Computed values

α-Ta2C in P-3m1 by DFT (PBEsol) → softest optical mode frequency at q = 0 (negative if unstable) 128.8 cm⁻¹
Ta1 Ti1 in Cmmm by DFT (PBE) → crystal density 10.75 g/cm3, mean NN distance 2.841 Å, length of lattice vector a 3.277 Å, unit-cell parameter b 4.643 Å, lattice parameter c 4.646 Å, avg. NN distance at the Ta site (14 neighbors) 3.030 Å
Ge5 Si9 in C2, +1.6% equibiaxial strain in (001), other strain components zero by GFN1-xTB (tight binding) → theoretical band gap E$_{g}$ 0.32 eV
Al1 As1 Ni2 in Pmc2$_{1}$, biaxial ε$_{∥}$ = -2%, (010) plane by DFT (PBE) → length of lattice vector a 3.523 Å, unit-cell parameter b 5.836 Å, lattice parameter c 5.212 Å, crystal density 6.798 g/cm3, mean NN distance 2.354 Å, minimum first-shell distance around Al 2.394 Å
BFN in P4/mmm, biaxial ε$_{∥}$ = -0.8%, (110) plane by DFT (PBE) → magnetization M 0.44 Bohr magnetons per atom
h-scandium mononitride by B3LYP → theoretical band gap E$_{g}$ 1.87 eV; vs observed: ScN (Fm-3m): band gap = 0.9 eV
thortveitite-type scandium disilicate, biaxial ε$_{∥}$ = -2%, (001) plane by rigid-ion Morse (force field) → energy difference ΔE with respect to the unstrained lattice 7.145 meV atom⁻¹, ⟨σ$_{∥}$⟩ (tension positive) -5.085 GPa
K3NaS2O8 in P-3m1, -1.2% biaxial strain in the (10-10) plane by DFT (PBEsol) → energy difference ΔE with respect to the unstrained lattice 1.335 meV atom⁻¹, ⟨σ$_{∥}$⟩ (tension positive) -0.954 GPa
AgCu2Sn in Pm, +1.2% uniaxial strain along [001] by DFT (r2SCAN) → atomic volume 15.8 Å³ per atom
La1 Zn2 in P6/mmm by DFT (LDA) → formation energy per atom -0.32 eV/atom; vs observed: La1 Zn2 (Imma): formation enthalpy = -101.1 kJ/mol (powder, 298 K, solution calorimetry in liquid tin)
Al2 As3 Ga1 in P3m1 by PET-OMAD-S (machine-learned potential) → atomic volume 22.9 Å³ per atom
TlSe in Fm-3m by MS2 (remark: doubtful: it includes the strain energy of another functional's geometry) → ΔE relative to I4/mcm 26.76 meV atom⁻¹
Ba2 O6 Pb1 Zr1 in P4/mmm by MACE-MPA-0 (machine-learned potential) → formation energy per atom -2.61 eV/atom
Hf1 O5 W1 in I4mm by DFT (PBE) → CBM effective mass 0.44 m0
Ge1 Sc2 Te4 in I$\bar{4}$m2 by PET-OMAD-S (machine-learned potential) → atomic volume 28.0 Å³ per atom
InBNP in P3m1 by hybrid DFT (HSE06) → theoretical E$_{g}$ (direct) 0.720 eV
Fe1 Pd3 in R$\bar{3}$m by DFT (PBEsol) → density of states within about 0.2 eV of the Fermi energy 0.947 states/eV per atom, average electron speed at the Fermi level 3.742 10⁵ m/s, spin polarisation of the electronic states near the Fermi level -28.22 %, largest atomic spin magnetic moment 3.043 Bohr magnetons; vs observed: Fe1 Pd3 (Cu3Au type, Pm-3m): ordered moment = 2.72 μB (for Fe, ordered state)
cuprous chromite in C2/m, biaxial ε$_{∥}$ = +0.5%, (001) plane by hybrid DFT (HSE06) → theoretical band gap E$_{g}$ 3.23 eV; vs observed: unstrained CuCrO2 (R-3m): band gap = 3.2 eV
Al1 In1 O3 in Cm, biaxial ε$_{∥}$ = +1%, (010) plane by DFT (PBE) → length of lattice vector a 12.43 Å, unit-cell parameter b 3.164 Å, lattice parameter c 6.028 Å, crystal density 5.356 g/cm3, mean NN distance 1.919 Å, minimum first-shell distance around O 1.812 Å
ordered Zn$_{0.25}$Cd$_{0.75}$O in P$\bar{4}$3m, +2.25% [001] uniaxial strain, lateral dimensions fixed by r²SCAN+D4 → theoretical band gap E$_{g}$ 0.17 eV; vs observed: unstrained Zn0.25Cd0.75O (alloy, Fm-3m): optical gap = 2.8 eV
L11 PtCu in R-3m by EAM (force field) → atomic volume 12.8 Å³ per atom
B20 ruthenium monosilicide by DFT (r2SCAN) → atomic volume 13.0 Å³ per atom
cubic strontium fluoride by DFT (PBEsol) → atomic volume 15.9 Å³ per atom; vs observed: volume = 16.26 Å³/atom (diffraction)
RuCoSi4 in R-3m by vdW-DF-cx → density of states within about 0.2 eV of the Fermi energy 0.353 states/eV per atom
V4CN3 in Pm-3m, -2.4% uniaxial strain along [001] by DFT (r2SCAN) → density of states within about 0.2 eV of the Fermi energy 0.719 states/eV per atom, uniaxial stress (tension positive) -17.87 GPa
ordered Ge$_{0.875}$Si$_{0.125}$ in P3m1 by DFT (PBEsol) → atomic volume 22.4 Å³ per atom
gallium(II) selenide, 2D sheet, strained +1% along both in-plane axes by DFT (r2SCAN) → electron affinity χ 3.79 eV
Nb1 O5 Ta1 in P2/m, biaxial ε$_{∥}$ = +1.2%, (001) plane by DFT (PBEsol) → atomic volume 17.7 Å³ per atom
Ge3As4 in I-43d, +1.6% biaxial strain in the (001) plane by DFT (PBEsol) → crystal density 5.554 g/cm3, mean NN distance 2.478 Å, minimum first-shell distance around Ge 2.477 Å, largest Ge–ligand distance in the first coordination shell 2.480 Å, strain perpendicular to the (001) plane -3.002 %
K1 La1 O6 Ti2 in Pmm2, uniaxially strained by +2.4% along [001] by DFT (PBE) → theoretical band gap E$_{g}$ 2.21 eV
Al2 La1 O6 Sc1 in P2$_{1}$/c by SevenNet-0+D3(BJ) (machine-learned potential) → bulk modulus B 121 GPa
L10 NiFe in P4/mmm, biaxial ε$_{∥}$ = -3%, (001) plane by PET-OMat-S (machine-learned potential) (remark: without LO-TO splitting) → maximum zone-center phonon frequency (no LO-TO splitting) 297 cm⁻¹